* Li2PdAl [F-43m]: MACE-MPA-0 (machine-learned potential) (remark: without LO-TO splitting) highest Γ-point phonon frequency 406 1/cm
* hexagonal InN, -1% uniaxial strain parallel to [0001]: PET-MAD-S 1.6 (machine-learned potential) (remark: without LO-TO splitting) highest Γ-point phonon frequency 571 1/cm; vs measured: InN (F-43m): highest zone-centre phonon 457 cm⁻¹ (film, Raman scattering)